Computed values

1T-NbS2 / rev-vdW-DF2 / density of states within about 0.2 eV of the Fermi energy 0.575 states/eV per atom / mean Fermi velocity ⟨v_F⟩ 4.597 10⁵ m/s / ΔE relative to R3m 20.87 meV per atom
Ti2Ag3 (I4/mmm, no. 139), pressurized to 15 GPa / HSE06 / density of states within about 0.2 eV of the Fermi energy 0.404 states/eV per atom / degree of spin polarisation around E_F -5.00 % / largest local spin magnetic moment μ_spin 0.906 Bohr magnetons
alpha-SrSiO3, +2.4% [010] uniaxial strain / r²SCAN / a 12.30 Å / unit-cell parameter b 7.330 Å / lattice constant c 10.82 Å / density ρ 3.596 g cm⁻³ / avg. NN distance r_NN 1.786 Å / shortest Sr–X distance (X in the first shell) 2.464 Å [measured: SrSiO3 (C2/c): a = 12.305, b = 7.129, c = 10.861 Å (single crystal, single-crystal diffraction, on the paper's own axes); unstrained SrSiO3 (monoclinic, C2/c): density = 3.65 g/cm³]
ordered CuIn0.5Al0.5SSe (P1, no. 1) / rSCAN / calculated band gap 0.94 eV
TaTe2 (R-3m, no. 166) / r2SCAN+D3(BJ) / V/N 27.3 Å³ per atom [measured: TaTe2 (C2/m): volume = 26.32 Å³/atom (diffraction)]
Cu3S2Se (R3m, no. 160) / r2SCAN+SOC / density of states within about 0.2 eV of the Fermi energy 0.781 states/eV per atom
BaAl2ZrO6 (P2_1/c, no. 14) / rigid-ion Morse (force field) / VRH shear modulus G 71.35 GPa / E_VRH 183.8 GPa / Poisson's ratio (Voigt–Reuss–Hill average) 0.288 / longitudinal wave speed c_L in a polycrystal 7.117 km/s / v_t (polycrystal) 3.882 km/s / elastic Debye temperature θ_D 544.4 K
CsInSe (P4/nmm, no. 129) / LDA (remark: doubtful) / directionally averaged hole effective mass (harmonic mean) 0.872 m_e
BaSrZr2O6 (Amm2), +2% biaxial strain in the (100) plane, other dimensions held / mBJ (remark: doubtful: the result may have an error that comes from the set-up or the analysis) / directionally averaged hole effective mass (harmonic mean) 1.764 m_e
ordered Cs2AuAs0.5P0.5 (Amm2, no. 38), -1.6% [100] uniaxial strain / PBEsol / directionally averaged hole effective mass (harmonic mean) 0.778 m_e / elastic strain energy 0.406 meV per atom / uniaxial stress (+ tensile, − compressive) -0.228 GPa
ordered Mg0.4Cd0.4Zn0.2Se (R3m, no. 160) / MACE-MPA-0 (machine-learned potential) / minimum optical phonon frequency ω_min at the Γ point (imaginary modes negative) 26.87 cm⁻¹
ordered Hg0.25Zn0.75Se0.75Te0.25 (Imm2, no. 44) / r²SCAN / ΔE_f -0.61 eV per atom
Au5Cu (P-62m, no. 189) / SevenNet-l3i5 (machine-learned potential) / ΔE_f 0.01 eV per atom
alpha-KTe, pressurized to 0.5 GPa / PET-OMat-S (machine-learned potential) / V/N 42.7 Å³ per atom [measured: KTe (P-62m) at ambient pressure: volume = 43.66 Å³/atom (diffraction)]
K2NaTa3O9 (P-3m1, no. 164) / DD-PBE0 / calculated direct gap E_g,dir 3.938 eV
MnRu4Si3 (I4/mmm, no. 139) / PBEsol / net magnetic moment μ 0.00 μB per atom
Pb5ZnSe6 (C2/m), +3% uniaxial strain along [001] / PBEsol / elastic strain energy 3.802 meV per atom / uniaxial stress (+ tensile, − compressive) 1.557 GPa
Ba2Pt2Pd2P3 (I-4m2, no. 119) / HSE12s / density of states within about 0.2 eV of the Fermi energy 0.305 states/eV per atom
TiTa2Mo5 (I4/mmm, no. 139), -1.6% [110] uniaxial strain / r²SCAN / a 6.354 Å / lattice constant c 6.396 Å / density ρ 11.45 g cm⁻³ / avg. NN distance r_NN 2.734 Å / shortest Mo–X distance (X in the first shell) 2.734 Å / largest Mo–ligand distance in the first coordination shell 2.781 Å
Zr2Ir (I4/mcm) / vdW-DF2 / density of states within about 0.2 eV of the Fermi energy 1.107 states/eV per atom
Fe4IrAl5 (P4/mmm, no. 123), +1.6% biaxial strain in (001), no Poisson relaxation / PET-OMat-S (machine-learned potential) / elastic strain energy 7.228 meV per atom / average of the two in-plane principal stresses (tension taken as positive) 5.638 GPa
CaBi2TiO6 (R3, no. 146), pressurized to 8 GPa / SevenNet-l3i5 (machine-learned potential) / V/N 13.4 Å³ per atom
ordered Ba0.5Sr0.5S0.5Te0.5 (R3m, no. 160) / LDA / calculated direct gap E_g,dir 1.961 eV
VFeNi2 (P4/mmm, no. 123), +1% biaxial strain in (001), no Poisson relaxation / BEEF-vdW (remark: doubtful) / density of states within about 0.2 eV of the Fermi energy 0.856 states/eV per atom / mean Fermi velocity ⟨v_F⟩ 1.975 10⁵ m/s / degree of spin polarisation around E_F -92.87 % / largest local spin magnetic moment μ_spin 2.018 Bohr magnetons / elastic strain energy 2.619 meV per atom / average of the two in-plane principal stresses (tension taken as positive) 3.566 GPa
Ti2Rh (I4/mmm, no. 139), +3% axial strain along [001] at fixed cross-section / PBEsol / calculated band gap 0.00 eV [measured: unstrained Ti2Rh (phase not stated): band gap = 0 eV (a metal, no gap)]
Y4CNS2 (P2/m), +0.8% biaxial strain in the (001) plane / PBEsol / density of states within about 0.2 eV of the Fermi energy 0.209 states/eV per atom / elastic strain energy 1.710 meV per atom / average of the two in-plane principal stresses (tension taken as positive) 1.926 GPa
V2Ti2O7 (Fd-3m, no. 227) / HSE06 / V/N 10.1 Å³ per atom
BiSe2 (C2/m, no. 12), (001) in-plane biaxial strain of +0.75% / GFN1-xTB (tight binding) / elastic strain energy 1.188 meV per atom / average of the two in-plane principal stresses (tension taken as positive) 1.065 GPa
NiAgRh5 (R3m, no. 160) / PET-OMat-S (machine-learned potential) / VRH shear modulus G 97.87 GPa / E_VRH 252.6 GPa / elastic constant C11 376.3 GPa / elastic constant C12 136.4 GPa / elastic constant C13 109.6 GPa / elastic constant C33 346.5 GPa
Mn5Ga (Cmmm, no. 65), (001) in-plane biaxial strain of +0.5% / PBEsol / largest Ga–ligand distance in the first coordination shell 2.964 Å / lattice strain perpendicular to the (001) planes -0.418 %
C (Fd-3m) / r²SCAN / B_0 450 GPa [measured: bulk modulus = 443 GPa (diamond)]
ZrNb2Si2C5 (P3m1, no. 156), P3m1 ordered phase, 10% dissimilar pairs / PBEsol / V/N 12.9 Å³ per atom